Calculated properties

| Crystal | Space group | Case | Method | Remark | Result | measured |
|---|---|---|---|---|---|---|
| delta-gallium monoselenide | P6₃mc | nanosheet, 4-layer | LDA | doubtful | electron affinity 4.53 eV | GaSe (phase not stated): electron affinity = 3.35 eV |
| PbGe3SSe2Te | - | sheet | HSE06@PBE | doubtful | ionization potential 4.56 eV | - |
| ferroelectric sodium nitrite(010) surface | - | 8.1 Å slab | GGA-PBEsol | - | computed band gap 1.81 eV | bulk NaNO2 (Imm2): optical gap = 3.22 eV (77 K, optical absorption onset) |
| Cd8Se3STe4 | P3m1 | - | PBEsol+D3 | doubtful: it includes the strain energy of another functional's geometry | energy of mixing from Cd2SeTe and Cd2STe in the P3m1 structure -0.557 meV/atom | - |
| ordered Si₁.₅Ge₀.₅CO₂ | C2 | nanosheet, 2-layer | LDA | doubtful | electron affinity 4.75 eV | - |
| rock-salt NbC | Fm-3m | neutral C vacancy, 32-atom cell | GGA-PBE | - | density of states within about 0.4 eV of the Fermi level 0.382 states/eV per atom | - |
| AuGa intermetallic | Pnma | (001) surface plane, 6.5 Å slab | PBE+D4 | - | work function 3.99 eV | - |
| ordered GeSb₂Se₁.₅Te₂.₅ | - | neutral vacant antimony site (site 2 of 4) in a sheet, 28 atoms per supercell | GGA-PBEsol | doubtful | work function 5.64 eV | - |
| ordered AlP₀.₅As₀.₅ | P3m1 | neutral arsenic interstitial, 36 atoms per supercell | GGA-PBEsol | - | largest shift of a host atom 1.174 Å | - |
| CaCuPt₄ intermetallic | Cmmm | - | PET-OMAD-S (machine-learned potential) | - | shear modulus (Hill average) 68.19 GPa; Young's modulus (Hill average) 179.4 GPa; highest zone-centre vibration of the computed cell 264.1 cm⁻¹; energy of mixing from CaCu5 and CaPt5 in the P6/mmm structure -55.70 meV/atom; Poisson's ratio (Hill average) 0.316; longitudinal speed of sound in a polycrystal 4.202 km/s | - |
| K2TaNbO6 | Fm-3m | neutral K interstitial, 30-atom cell | GGA-PBE | - | largest shift of a host atom 0.464 Å | - |
| Ta₃Ge₄Si₂(001) surface | C222 | 13.3 Å slab | r²SCAN | - | computed band gap 0.00 eV | - |
| ordered Hf₀.₈Ti₀.₂N | I4/mmm | - | PET-MAD-S 1.6 (machine-learned potential) | - | bulk modulus 230 GPa | - |
| lithium indate(110) surface | I4₁/amd | 9.2 Å slab | WC | doubtful: it includes the strain energy of another functional's geometry | surface energy 1.46 J/m² | - |
| ordered Hg₀.₅Zn₀.₅Se₀.₅Te₀.₅(112̄0) surface | R3m | 4.3 Å slab | HSE | - | computed smallest direct gap 2.412 eV | - |
| PrSbTe | P4/nmm | - | r2SCAN+rVV10 | doubtful: it includes the strain energy of another functional's geometry | energy of formation -1.49 eV per atom | - |
| Mo6InAs | Pm-3 | - | GGA-PBE | - | density of states within about 0.4 eV of the Fermi level 0.524 states/eV per atom | - |
| Pt₃CuAl₈ intermetallic | Cmmm | substitutional gallium impurity at the aluminum site (next to 4 Pt), 1 of 16 replaced | GGA-PBEsol | - | lattice constant a 8.306 Å; lattice constant b 11.75 Å; lattice constant c 4.144 Å; mean distance from the doped site to its 4 nearest neighbours 2.555 Å; change in volume per atom 0.083 % | - |
| gallium aluminum nitride (GaAl₅N₆) | Cm | neutral vacant nitrogen site (site 6 of 6), 36 atoms per supercell, pure elements as reference | GGA-PBEsol | doubtful: it includes the strain energy of another functional's geometry | defect formation energy 5.96 eV | - |
| metallic silver | - | (0001) surface slab, thickness ≈ 7 Å, In substituted for the outermost Ag | LDA | doubtful | density of states within about 0.2 eV of the Fermi level 0.312 states/eV per atom | - |
| PtSeTe | - | nanosheet | r²SCAN | doubtful | ionization potential 5.88 eV | - |
| copper chromium disulfide | R3m | substitutional palladium impurity at the copper site, 1 of 7 replaced | GGA-PBEsol | - | substitution energy 0.33 eV | - |
| molybdenum(001) surface | - | 9.4 Å slab | LDA | - | density of states within about 0.2 eV of the Fermi level 1.040 states/eV per atom | - |
| Sb₄As₃Br₃ | C2/m | nanosheet, 1-layer-thick film | LDA | - | work function 5.17 eV | - |